Sr2CdGe2OS6 (P-421m): calculated and measured properties

Density. Experiment gives 3.715 g/cm³ (tetragonal, X-ray density). Calculations give 3.632 g/cm³ with hybrid DFT (HSE06).

Lattice constant a. Experiment gives 9.608 Å (single crystal, 296 K, single-crystal X-ray diffraction) and 9.573 Å (tetragonal). Calculations give 9.753 Å with DFT (PBE), 9.59 Å with DFT (PBEsol), 9.723 Å with rVV10, 9.476 Å with DFT (LDA), 9.646 Å with MS2, 9.617 Å with PBE+D3, 9.679 Å with PBE0, 9.687 Å with revTPSS, 9.685 Å with hybrid DFT (HSE06), 9.65 Å with r2SCANh, 9.53 Å with HSE06+D3, 9.587 Å with revPBE+D3, 9.665 Å with DFT (r2SCAN) and 9.897 Å with RPBE.

Lattice constant c. Measurements give 6.198 Å (tetragonal), 6.208 Å (tetragonal) and 6.18 Å (tetragonal). Calculations give 6.201 Å with r2SCAN+D3, 6.235 Å with MS2, 6.391 Å with vdW-DF2, 6.206 Å with rev-vdW-DF2, 6.061 Å with DFT (LDA), 6.394 Å with RPBE, 6.145 Å with DFT (PBEsol), 6.25 Å with hybrid DFT (HSE06), 6.247 Å with PBE0, 6.195 Å with AM05, 6.14 Å with HSE06+D3, 6.242 Å with DFT (r2SCAN), 6.215 Å with SCAN and 6.276 Å with DFT (PBE).

Band gap. Experiment gives 3.62 eV (optical), 3.13 eV (powder, 295 K, diffuse reflectance) and 2.95 eV (tetragonal). Calculations give 2.44 eV with r2SCAN's gap plus its shift to 300 K, by PBEsol's harmonic phonons, and in part a learned potential's expansion of a structure that it relaxed and DFT didn't, on the r2SCAN structure, 4.41 eV with DD-r2SCANH with spin-orbit coupling, on the r2SCAN structure, 2.26 eV with revPBE, 3.74 eV with TASK, on the r2SCAN structure, 2.24 eV with DFT (LDA), 4.01 eV with G0W0@PBE, on the r2SCAN structure, 2.95 eV with MS2, 3.59 eV with hybrid DFT (HSE06), 2.30 eV with DFT (PBEsol), 4.31 eV with PBE0, 2.35 eV with PBE+D3, 8.80 eV with LC-ωPBE, on the r2SCAN structure, 3.35 eV with PBEsol-1/2, on the r2SCAN structure and 2.88 eV with DFT (r2SCAN).